Calculated properties

FeNiS4 in P2/m, -0.5% uniaxial strain along [100]
functional: MACE-MPA-0 (machine-learned potential)
V/N: 14.0 Å^3/atom

rhombohedral GaInPAs in R3m, under biaxial strain of +1% in the (0001) plane
functional: GGA-PBE
V/N: 25.5 Å^3/atom

ZrHfO4 in I41/a
functional: PET-OMat-S (machine-learned potential)
V/N: 11.4 Å^3/atom

monoclinic Sn2GeSi5 in Cm
functional: PET-OMat-S (machine-learned potential)
V/N: 24.2 Å^3/atom

cubic Laves phase lanthanum dialuminide in Fd-3m, at 4.5 GPa
functional: r²SCAN
V/N: 21.1 Å^3/atom

TiLi3 in Pm-3m
functional: GGA-PBE
V/N: 18.0 Å^3/atom

Ca2CuO2Cl2 in I4/mmm, -1% biaxial strain in the (001) plane
functional: DFT-LDA
V/N: 14.7 Å^3/atom
observed: unstrained Ca2CuO2Cl2 (I4/mmm): volume = 15.99 Å³/atom (diffraction)

trigonal Ta2SrBa3O9 in P-3m1, under biaxial strain of -4.5% in the (0001) plane
functional: DFT-LDA
V/N: 14.5 Å^3/atom
observed: unstrained Ta2SrBa3O9 (P63/mmc): volume = 16.34 Å³/atom (diffraction)

orthorhombic Hf7TaSi8 in Pmmm
functional: r²SCAN
V/N: 17.3 Å^3/atom

bunsenite (nickel oxide)
functional: r2SCAN+rVV10
remark: not the ground state
V/N: 9.1 Å^3/atom
observed: volume = 9.12 Å³/atom (diffraction)

KGaO2 in Fd-3m, at 5 GPa
functional: GGA-PBEsol
V/N: 17.1 Å^3/atom
observed: KGaO2 (Pbca) at ambient pressure: volume = 15.07 Å³/atom (diffraction)

rhombohedral Al4GaAs5 in R3m
functional: GGA-PBE
V/N: 23.7 Å^3/atom

Cs2PtC2 in P-3m1
functional: GGA-PBEsol
V/N: 28.2 Å^3/atom
observed: volume = 28.71 Å³/atom (diffraction)

orthorhombic MoW2NbS8 in Pmm2, under biaxial strain of +1% in the (010) plane
functional: DFT-LDA
V/N: 17.4 Å^3/atom

tetragonal RuHfSr2O6 in P4/mmm, at 2 GPa
functional: GGA-PBE
V/N: 13.2 Å^3/atom

inverse perovskite SnCa3O, +2.25% strain applied along the [001] axis
functional: GGA-PBE
V/N: 23.1 Å^3/atom
observed: unstrained SnCa3O (Pm-3m): volume = 22.59 Å³/atom (diffraction)

rhombohedral Ta2LiNaO6 in R3
functional: GGA-PBEsol
V/N: 11.4 Å^3/atom

orthorhombic zinc tin nitride in Pna21
functional: GGA-PBEsol
V/N: 13.8 Å^3/atom

orthorhombic Ti2ZrSi2Ge in Cmmm, at 15 GPa
functional: GGA-PBE
V/N: 14.7 Å^3/atom

HfWTi2O8 in Pmmm, +1.6% biaxial strain in the (001) plane
functional: PET-OMat-S (machine-learned potential)
V/N: 12.0 Å^3/atom

rutile WO2 in P42/mnm
functional: GGA-PBEsol
V/N: 10.9 Å^3/atom
observed: WO2 (P21/c): volume = 11.09 Å³/atom (diffraction)

rhombohedral BiS3 in R3m
functional: PBE+D3(BJ)
V/N: 24.1 Å^3/atom

cubic BST50 (BaSrTi2O6) in Fm-3m
functional: CHGNet 0.3.0 (machine-learned potential)
V/N: 12.7 Å^3/atom

tetragonal lithium hydroxide (LiOH) in P4/nmm, under biaxial strain of -2% in the (001) plane
functional: PET-OMat-S+D3(BJ) (machine-learned potential)
V/N: 8.2 Å^3/atom
observed: unstrained LiOH (P4/nmm): volume = 9.08 Å³/atom (diffraction)

hexagonal ZnCoO2 in P-6m2
functional: MACE-MPA-0 (machine-learned potential)
V/N: 11.8 Å^3/atom

monoclinic CrV3O8 in C2/m, under biaxial strain of +1.5% in the (100) plane
functional: PET-OMat-S (machine-learned potential)
V/N: 10.4 Å^3/atom

1T-NiTe2 in P-3m1, +1% biaxial strain in the (0001) plane
functional: PBE+D3(BJ)
V/N: 21.9 Å^3/atom
observed: unstrained NiTe2 (P-3m1): volume = 22.94 Å³/atom (diffraction)

monoclinic Hf2CN in Pm
functional: CHGNet 0.3.0 (machine-learned potential)
V/N: 12.1 Å^3/atom

LaLuAl2O6 in Fm-3m
functional: PET-OMat-S (machine-learned potential)
V/N: 10.5 Å^3/atom

tetragonal Cd3Pb3S2Se4 in P4mm, under biaxial strain of -0.8% in the (110) plane
functional: PET-OMat-S (machine-learned potential)
V/N: 25.9 Å^3/atom

wurtzite copper(I) chloride
functional: GGA-PBEsol
V/N: 18.7 Å^3/atom
observed: volume = 21.25 Å³/atom (diffraction)

SiCO4 in P21, +2.4% biaxial strain in the (010) plane
functional: GGA-PBE
V/N: 11.5 Å^3/atom